DFT results

When Pd2ZnAl (space group Fm-3m) is calculated with r²SCAN, the formation energy is -0.75 eV/atom.
When V2GaC (space group P63/mmc) is calculated with PBEsol, at 300 K with vibrations, the PBEsol volume at room temperature including vibrational effects is 11.70 A^3/atom.
When CsFeO2 (space group I-42d) is calculated with r²SCAN linear response, Monte Carlo, the Néel temperature from linear-response theory is 1056 K.
We ran r²SCAN+rVV10 on Ba2RuO3I (space group P4/nmm) and found that its formation energy is -2.07 eV/atom.
When sodium chromium oxide (NaCrO2) (space group Fd-3m) is calculated with r²SCAN, the theoretical band gap E_g is 2.91 eV.
We ran r²SCAN on Ta3C2N (space group P63/mmc) and found that its atomic volume is 11.1 A^3/atom.
When calcium metaniobate (CaNb2O6) (space group Pmc21) is calculated with r²SCAN, the atomic volume is 13.0 A^3/atom. Experiment gives CaNb2O6 (Pbcn) a volume of 12.41 Å³/atom (diffraction).
When NaB2F7 (space group P21) is calculated with r²SCAN, the density is 2.03 g/cm3, the decomposition energy ΔE_d (compound minus competing phases) is 2 meV/atom and the cohesive energy is 5.07 eV/atom.
We ran r²SCAN on CaMg2Al2 (space group I4/mmm) and found that its density is 1.99 g/cm3, its cohesive energy is 2.53 eV/atom and its DOS at E_F is 0.32 per eV per atom.
We ran r²SCAN on Ti3W2C3N2 (space group I4/mmm) and found that its atomic volume is 10.0 A^3/atom.
When BiAsPoS2 (space group P21/c) is calculated with r²SCAN+rVV10, the atomic volume is 27.9 A^3/atom.
When PaN2 (space group P1) is calculated with r²SCAN, the atomic volume is 13.4 A^3/atom.
When Y2Cu2TeSe3 (space group Cm) is calculated with HSE06, the atomic volume is 24.9 A^3/atom.
When dicalcium lead tetraoxide (Ca2PbO4) (space group Pbam) is calculated with PBE, the density is 5.85 g/cm3, the decomposition energy ΔE_d (compound minus competing phases) is -55 meV/atom and the cohesive energy is 4.88 eV/atom.
When Ac2AlTiO6 (space group C2/m) is calculated with r²SCAN+U, the formation energy is -3.62 eV/atom.
We ran r²SCAN on NiFeSe4 (space group P21/c) and found that its theoretical band gap E_g is 0.49 eV.
When Cs2SbICl6 (space group Fm-3m) is calculated with r²SCAN+rVV10, the formation energy is -1.40 eV/atom.
We ran HSE06 on Li3AlO3 (space group P-31m) and found that its theoretical band gap E_g is 6.35 eV.
When MnFeTeO6 (space group Pc) is calculated with r²SCAN+U, the formation energy is -1.58 eV/atom.
We ran PBE on FeCrVO7 (space group Pm) and found that its atomic volume is 30.0 A^3/atom.
We ran r²SCAN on MgTcGe4 (space group I4/mcm) and found that its density is 6.58 g/cm3, its decomposition energy ΔE_d (compound minus competing phases) is 87 meV/atom, its cohesive energy is 4.02 eV/atom and its DOS at E_F is 0.38 per eV per atom.
We ran r²SCAN on NiCoSe2 (space group P-3m1) and found that its formation energy is -0.26 eV/atom.
We ran HSE06+D3 on dihafnium sulfide (Hf2S) (space group P63/mmc) and found that its magnetic moment is 0.00 Bohr magnetons per atom.
When Ba2HoBiO6 (space group Fm-3m) is calculated with PBE, the atomic volume is 16.2 A^3/atom.
We ran PBE on TiMo2N3 (space group P63/mmc) and found that its density is 7.80 g/cm3, its cohesive energy is 6.38 eV/atom and its DOS at E_F is 0.43 per eV per atom.
We ran r²SCAN+rVV10 on K2AsH (space group Cmcm) and found that its formation energy is -0.48 eV/atom.
We ran HSE06 on Cs2ZnSiTe4 (space group C2) and found that its theoretical band gap E_g is 2.41 eV.
When α-lithium magnesium nitride (space group F-43m) is calculated with r²SCAN, the magnetic moment is 0.00 Bohr magnetons per atom.
We ran r²SCAN on MnPtF6 (space group R-3) and found that its highest magnetic moment on any atom is 4.07 Bohr magnetons, its net magnetization is 0.00 T and its ferromagnetic stabilization energy relative to the lowest competing magnetic order is -13 meV per magnetic atom.
When MnCN2 (space group Fdd2) is calculated with r²SCAN, the magnetic moment is 0.00 Bohr magnetons per atom.
When trirutile nickel(II) antimonate is calculated with r²SCAN, the formation energy is -1.52 eV/atom.
We ran r²SCAN+rVV10 on K2Bi3 (space group Fmmm) and found that its formation energy is -0.38 eV/atom.